According to DFT-PBEsol, substitutional Ru on the Fe site (RuFe) (site 3 of 3) in intermetallic Fe3Co3Ni4 (P3m1, #156) (11.1% Ru substitution) has a density of states within about 0.4 eV of the Fermi level of 1.190 states/eV per atom, a spin polarisation near the Fermi level of -34.37 %, a net spin moment of the cell of 40.89 μB and a largest spin moment on one atom of 2.337 μB.
According to DFT-r2SCAN, Mg2Ni3In (P63/mmc) has a lattice constant a of 5.101 Å and a lattice constant c of 7.941 Å.
At the DFT-r2SCAN level, the (10-10) surface of C2NZr3 (P-3m1, #164) (slab thickness = 8.5 Å) shows a density of states within about 0.2 eV of the Fermi level of 0.554 states/eV per atom.
According to LAK, cesium silver fluoride (CsAgF3) (I4/mcm, #140) has a density of states within about 0.4 eV of the Fermi level of 0.257 states/eV per atom.
At the HSE06+D3(BJ) level, bismuth selenide (Bi10Se3) (R-3m, #166) shows a calculated gap between filled and empty levels of 0.016 eV.
According to MACE-MPA-0 (machine-learned potential), a neutral Mg interstitial in Mg4CuGa (C2/c) (24-atom cell, from the pure elements) has a formation energy of 0.81 eV.
According to DFT-PBEsol, the (010) surface of ordered GaP0.5Sb0.5 (C2/m, #12) (slab thickness = 3.7 Å) (remark: doubtful) has a density of states within about 0.2 eV of the Fermi level of 0.478 states/eV per atom.
At the DFT-PBEsol level, a neutral Ni-site vacancy (VNi) in As2Ni2O8Sr (R-3, #148) (vs. pure elements, 52 atoms/cell) shows a formation energy of 1.64 eV.
According to DFT-PBEsol, AgBr3Cl3Cs2Cu (Fmm2, #42) has a volume of 28.4 Å³/atom.
According to DFT-r2SCAN, the (10-10) surface of intermetallic LaPdIn (P-62m, #189) (slab thickness = 13.1 Å) has a mean distance to the nearest neighbour of 2.906 Å, a distance between the film's outermost nuclei of 11.73 Å and a shortest distance between two atoms of 2.801 Å.
At the DFT-r2SCAN level, the (10-10) surface of intermetallic Pd2Sn (P-62m, #189) (slab thickness = 12.8 Å) shows a mean distance to the nearest neighbour of 2.679 Å, a distance between the film's outermost nuclei of 10.89 Å and a shortest distance between two atoms of 2.613 Å.
At the DFT-r2SCAN level, the (110) surface of Ti3RuZn2 (P4/mmm) (10.9 Å film) shows a surface energy of 2.12 J/m2.
According to HSE12, O substituting for S in vysotskite (PdS) (P42/m) (1 in 16) has a calculated widest gap near the Fermi level of 1.227 eV and a calculated gap between filled and empty levels of 1.227 eV. As measured, undoped PdS (P42/m) has an optical gap of 1.6 eV (at an unstated temperature).
According to DFT-HSE06, a neutral Te vacancy (next to 2 Hg and 2 Zn) in HgZnSeTe (Pm) (24-atom cell, from the pure elements) (remark: doubtful: it includes the strain energy of another functional's geometry) has a formation energy of 1.88 eV.
At the DFT-HSE06 level, Ta3Bi2S6 (P63/mcm) shows a density of states within about 0.4 eV of the Fermi level of 0.304 states/eV per atom.
According to SevenNet-0 (machine-learned potential), intermetallic Hf5Pd (P2/m, #10) (remark: doubtful: it relaxed to a cell whose proportions differ from the given one's by over 8%) has a volume of 21.0 Å³/atom.
According to DFT (LDA), a (010) film of TlF (about 9 Å thick) has an electron affinity of 3.08 eV.
According to DFT-PBEsol, the neutral B interstitial (B_i) in NNb3Si (Cmcm, #63) (simulation box of 30 atoms) has a density of states within about 0.4 eV of the Fermi level of 0.474 states/eV per atom.
According to MS-PBEl, the (11-20) surface of BeHgS2 (R3m) (5.6 Å film) has a calculated smallest direct gap of 2.128 eV.
According to HISS, substitutional C on the B site (CB) in palladium copper boride (Pd5Cu5B2) (F-43m, #216) (1-in-4 replacement) has a density of states within about 0.4 eV of the Fermi level of 0.203 states/eV per atom.
According to DFT-HSE06, the (100) surface of BrF2K3 (Immm, #71) (slab thickness = 12.8 Å) has a surface energy of 0.27 J/m2.
At the N12 level, substitutional vanadium on the W site in a sheet of F3OW (1-in-4 replacement) shows a work function of 6.38 eV.
At the DFT-PBEsol level, the (10-10) surface of palladium platinum germanide (PdPtGe) (P6_3mc, #186) (slab thickness = 14.2 Å) shows a density of states within about 0.2 eV of the Fermi level of 0.410 states/eV per atom.
At the DFT-PBEsol level, a neutral Mn vacancy in MnTi2O4 (I41/amd) (28-atom cell) shows a density of states within about 0.4 eV of the Fermi level of 0.494 states/eV per atom, a spin polarisation near the Fermi level of -22.34 %, a net spin moment of the cell of 12.65 μB and a largest spin moment on one atom of 3.901 μB.
According to DFT-PBEsol, the (010) surface of tantalum molybdenum nitride (TaMoN) (Cm, #8) (slab thickness = 4.4 Å) has a surface energy of 2.87 J/m2.
According to PBEsol+DMFT, L12 NbRu3 has a largest lasting moment of a d shell in the paramagnet of 0.155 μB, a largest instantaneous moment of a d shell of 1.704 μB and a mass enhancement of the quasiparticles of 1.208.
At the DFT-HSE06 level, BaRh2GeP (I4mm) (remark: doubtful: it includes the strain energy of another functional's geometry) shows a formation energy of -1.05 eV/atom.
At the MACE-MPA-0 (machine-learned potential) level, W substituting for Cr in CrFeAs (P-62m) (1 in 9) (remark: not the ground state) shows a substitution energy of 0.38 eV.
According to DFT-HSE06, the (010) surface of Cs2Sb (Pnma) (9.5 Å film) (remark: doubtful) has an ionization energy of 1.39 eV.
According to r2SCAN+rVV10, the (110) surface of Co3CuAl2 (P4mm) (5.9 Å film) (remark: doubtful: it includes the strain energy of another functional's geometry) has a surface energy of 2.00 J/m2.
At the WC level, intermetallic CeAu4Zn2 (I4/mmm, #139) shows a net magnetic moment of 0.00 μB/atom.
At the DFT-PBEsol level, Ba substituting for Cs in CsYMnBr6 (P312) (1 in 6) shows a net spin moment of the cell of 29 μB and a largest spin moment on one atom of 4.363 μB.